DFT results

GaSc3O (Pm-3m) by PBEsol -> average volume per atom 15.9 Å3/atom
3R-MoS2, uniaxial strain ε = +2% along [1-100] by HSE06+D3 -> average volume per atom 17.8 Å3/atom [observed: unstrained MoS2 (R3m): volume 17.61 Å³/atom (diffraction)]